Task: estimate the r2SCAN+D4 result for Nb3Br8 (space group R-3m) (remark: without LO-TO splitting).
Answer: maximum zone-center phonon frequency (no LO-TO splitting) 306 cm^-1
As measured, it has a highest zone-centre phonon of 310 cm⁻¹ (300 K, polarized Raman scattering).

Q: What does vdW-DF2 give for orthorhombic strontium plumbate?
A: The lattice parameter a is 6.244 Å, the lattice parameter b is 8.627 Å and the lattice constant c is 6.060 Å.
In experiments on it, a = 5.964, b = 8.32, c = 5.86 Å (diffraction, on the paper's own axes).